NiPtCoFe (I4̄m2, No. 119), (100)-oriented surface, film thickness 5.5 Å
functional: HSE06 hybrid DFT
remark: doubtful: the cells may be in different spin or electronic states, so their differences needn't come from the stated change
density of states within about 0.2 eV of the Fermi level: 0.272 states/eV per atom
spin polarisation near the Fermi level: -0.51 %

IrMn₃ (Pm3̄m, No. 221), (111)-oriented surface, film thickness 4.1 Å
functional: HISS
remark: doubtful
work function: 4.51 eV

Sc₂C (R3̄m, No. 166), (101̄1)-oriented surface, film thickness 14.1 Å
functional: PET-OMat-S (machine-learned potential)
surface energy: 1.21 J/m2

In₃La₉N₂ (P3̄m1, No. 164), sulfur on the nitrogen site (SN), 1/4 substitution
functional: HSE06 hybrid DFT
substitution energy: -0.58 eV

Cu2MoCl6, sheet
functional: HSE06 hybrid DFT
theoretical gap between filled and empty levels: 0.772 eV
largest spin moment on one atom: 1.604 μB

GaIn₃Rh₃ (R3̄m, No. 166)
functional: MACE-MPA-0 (machine-learned potential)
shear modulus (Hill average): 42.82 GPa
Young's modulus (Hill average): 114.4 GPa
elastic constant C11: 188.2 GPa
elastic constant C12: 89.88 GPa
elastic constant C13: 74.31 GPa
elastic constant C33: 192.4 GPa

Ti₂PbCaO₆ (Amm2, No. 38), neutral antisite titanium on the calcium sublattice (TiCa), vs. pure elements, 40 atoms/cell
functional: MACE-MPA-0+D3(BJ) (machine-learned potential)
formation energy: 2.37 eV

Ta6WMo5 (Immm), (001) surface, 6.8 Å film
functional: DFT (PBEsol)
surface energy: 3.08 J/m2

Ni₂ZnLi₃Na₃O₆ (P31m, No. 157)
functional: DFT (PBEsol)
formation energy: -1.32 eV/atom

ZnPd₄Ti₄ (I4/mmm, No. 139), (001)-oriented surface, film thickness 5.7 Å
functional: vdW-DF-cx
density of states within about 0.2 eV of the Fermi level: 1.265 states/eV per atom

In5Ga3P3As5 (Pmm2), neutral In vacancy (next to 2 As and 2 P), 32-atom cell, from the pure elements
functional: DFT (PBEsol)
formation energy: 3.29 eV

ScAl5N6 (P31m), (10-10) surface, 14.3 Å film
functional: HSE06 hybrid DFT
surface energy: 2.31 J/m2

Ga3AlAs4 (P3m1), (11-20) surface, 6.0 Å film
functional: r2SCAN meta-GGA
mean distance to the nearest neighbour: 2.431 Å
distance between the film's outermost nuclei: 4.426 Å
shortest distance between two atoms: 2.402 Å

Co₈MoNb₂Ta (P4̄m2, No. 115), vanadium on the niobium site, 1/4 substitution
functional: DFT (PBEsol)
lattice constant a: 4.661 Å
lattice constant c: 6.595 Å
mean distance from the doped site to its 16 nearest neighbours: 2.733 Å
change in volume per atom: -1.097 %

LiSr2CuO4 (P4/mmm), neutral Cu vacancy, 32-atom cell
functional: DFT (PBEsol)
remark: doubtful: the moment doesn't fit the electron count, so bands are partly filled on this k-mesh
net spin moment of the cell: 2.778 μB
largest spin moment on one atom: 0.426 μB

TaHfS₂Se₂ (Cm, No. 8)
functional: r²SCAN+rVV10
density of states within about 0.2 eV of the Fermi level: 0.346 states/eV per atom

V₂MgO₆ (C2/m, No. 12)
functional: r2SCAN meta-GGA
lattice constant b: 3.450 Å
mean distance to the nearest neighbour: 1.737 Å
mean distance from V to its 5 nearest neighbours: 1.819 Å
lab value: a = 9.28, b = 3.501, c = 6.731 Å (powder, X-ray diffraction, on the paper's own axes)

Ti₆C₅O (C2/m, No. 12), (010)-oriented surface, film thickness 13.6 Å
functional: HSE06 hybrid DFT
remark: doubtful: it includes the strain energy of another functional's geometry
surface energy: 4.41 J/m2

NbSc₃O (R3̄m, No. 166), bismuth on the niobium site (BiNb), 1/7 substitution
functional: DFT (PBEsol)
substitution energy: -2.81 eV

Zn₂MgS₃ (I4̄m2, No. 119), neutral native sulfur interstitial (Sᵢ), vs. pure elements, 30 atoms/cell
functional: DFT (PBEsol)
formation energy: 1.23 eV

ordered Sn₀.₁₂₅Si₀.₈₇₅C (Fmm2, No. 42)
functional: r2SCAN meta-GGA
formation energy: -0.19 eV/atom

NiPtBa₆ (P3̄1c, No. 163), (101̄0)-oriented surface, film thickness 13.2 Å
functional: DFT (PBEsol)
surface energy: 0.44 J/m2

Zn₄CdSe₂Te₃ (Cm, No. 8)
functional: PET-OMAD-S (machine-learned potential)
formation energy: -0.48 eV/atom

RhPdNi2Ge2 (P4mm), neutral Pd-on-Ge antisite (next to 4 Ni, 4 Pd and 1 Rh), 24-atom cell
functional: r²SCAN+rVV10
density of states within about 0.4 eV of the Fermi level: 0.680 states/eV per atom